When the alpha-SrSi2 (001) surface (slab thickness = 9.7 Å) is calculated with PBEsol, the surface energy is 0.96 J/m².
When the MgCdZn3Se5 (100) surface in #44 (slab thickness = 8.2 Å) is calculated with r2SCAN, the ionization energy is 5.99 eV.
We ran PBEsol on the Ta2NbGe6 (001) surface in #21 (slab thickness = 20.2 Å) and found that its surface energy is 2.06 J/m².
When CdHgSe2 in P3m1 is calculated with PBE, the formation energy is -0.40 eV per atom.
When the NiCuAl2 (110) surface in #123 (slab thickness = 6.1 Å) is calculated with PBE, the work function is 4.69 eV.
We ran vdW-DF2 on Sr2LaTaAs4 in #12 and found that its density of states within about 0.2 eV of the Fermi level is 0.186 states/eV per atom.
When As incorporated on the S sublattice (As(S)) in a sheet of PtSSe (8.33% As substitution) is calculated with PBEsol, the height between the outermost atoms is 2.677 Å, the mean distance from the doped site to its 3 nearest neighbours is 2.443 Å and the change in area per atom is 0.942 %.
We ran PBEsol on SnGe2S2O4 in #1 and found that its energy of mixing from SnGe2O6 and SnGe2S6 in the C2 structure is 12.59 meV/atom.
We ran PBEsol on a sheet of MgSnGe2O4 and found that its highest zone-centre vibration of the computed cell is 621.4 cm⁻¹.
When the w-BN (10-10) surface (slab thickness = 11.1 Å) is calculated with revTPSS, the ionization energy is 6.38 eV.
When the neutral Li self-interstitial (Li(i)) in Li8PbO6 in #148 (supercell size: 30 atoms) is calculated with PBEsol (remark: doubtful: the result may have an error that comes from the set-up or the analysis), the largest shift of a host atom is 1.897 Å.
We ran LDA on Cr2TaNbSe8 in #6 (remark: doubtful: it includes the strain energy of another functional's geometry) and found that its formation energy is -0.59 eV per atom.
When the RuRhCoAl3 (010) surface in #38 (slab thickness = 10.3 Å) is calculated with r2SCAN, the work function is 4.77 eV.
We ran PBEsol on the 3C-GaP (110) surface (slab thickness = 11.7 Å) and found that its ionization energy is 5.35 eV. When it is measured, the ionisation energy is 5.95 eV ((110) face).
When Zr2GaSb in #38 is calculated with PET-OMAD-S (machine-learned potential), the volume is 20.5 Å³ per atom.
We ran AM05 on ordered In1.5Al0.5O3 in #8 and found that its calculated band gap is 1.18 eV.
When the YAlN2 (11-20) surface in #160 (slab thickness = 6.8 Å) is calculated with LDA, the ionization energy is 3.80 eV.
We ran PBEsol on a neutral missing N atom (v(N)) (site 3 of 4) in HfZr2TiN4 in #25 (32 atoms per supercell, pure elements as reference) and found that its formation energy is 3.36 eV.
We ran r2SCAN on a neutral In interstitial in In7AlN8 in Cm (32-atom cell) and found that its largest shift of a host atom is 0.881 Å.
When α-CsPbI3 is calculated with SCAN, the volume is 50.1 Å³ per atom. As measured, CsPbI3 (Pnma) has a volume of 44.51 Å³/atom (295 K, diffraction).
When Ti3C2F in P-4m2 is calculated with LDA, the density of states within about 0.4 eV of the Fermi level is 0.760 states/eV per atom.
We ran r2SCAN on the Na2Zn (101) surface in #140 (slab thickness = 11.2 Å) and found that its work function is 2.69 eV.
When orthorhombic NaH2N is calculated with PBEsol, the formation energy is -0.40 eV per atom. In the lab, it shows a formation enthalpy of -123.8 kJ/mol (298.15 K).
When O substituting for C in HfZrC2 in R-3m (1 in 14) is calculated with PBEsol, the density of states within about 0.4 eV of the Fermi level is 0.159 states/eV per atom.
When neutral C at an interstitial site (C(i)) in PdAu in #166 (biaxial ε_∥ = +0.75% in (0001) ({111} in cubic indices), 32 atoms/cell, Pd-rich chemical potentials) is calculated with PBEsol (remark: doubtful), the formation energy is 1.96 eV.
When Tl6NbAsSe8 in P-43m is calculated with LAK, the hole mass (harmonic mean over directions) is 1.143 m_e.
When Si5C7 in #8 is calculated with GFN1-xTB (tight binding), the density of states within about 0.4 eV of the Fermi level is 0.146 states/eV per atom.
We ran PBE on BiSb3Se2Te4 in Cm (remark: doubtful: the gap is so narrow that the bands may be inverted) and found that its hole mass (harmonic mean over directions) is 0.247 m_e.
We ran PBE on Ga3AlSb4 in Pmm2 and found that its calculated widest gap near the Fermi level is 0.479 eV and its calculated gap between filled and empty levels is 0.479 eV.
We ran LDA on Hf incorporated on the Zr sublattice (Hf(Zr)) in Zr2Si in #140 (on 1 of 16 sublattice sites) (remark: doubtful: it includes the strain energy of another functional's geometry) and found that its substitution energy is 0.11 eV.
We ran LDA on Ni2SiO4 in #227 and found that its largest spin moment on one atom is 1.535 μB. Experimentally, Ni2SiO4 (Pnma) has an ordered moment of 2.08 μB (for Ni, 2 K, neutron powder diffraction).
When a neutral Al-on-Ga antisite defect (Al(Ga)) (site 1 of 3) in ordered Ga0.5Al0.5Sb in #8 (36 atoms per supercell, pure elements as reference) is calculated with PBE (remark: doubtful: it includes the strain energy of another functional's geometry), the formation energy is -0.05 eV.